CuNbO3 in C2/m (uniaxially strained by +1.5% along [001], zero transverse strain) was studied in GGA-PBEsol (remark: doubtful), where its hole effective mass (harmonic mean over directions) equals 4.394 m0.

nickel monoxide in R-3m (uniaxial strain ε = +1.5% along [1-100]) was studied in rigid-ion Morse (force field), where its average volume per atom equals 9.3 A^3/atom. As measured, unstrained NiO (Fm-3m) has a volume of 9.12 Å³/atom (diffraction).

BaLiPt in P4/nmm was studied in GGA-PBEsol, where its formation enthalpy equals -0.54 eV atom⁻¹.

AgPb2GaS4 in Pmn2_1 was studied in HSE, where its calculated band gap equals 2.10 eV.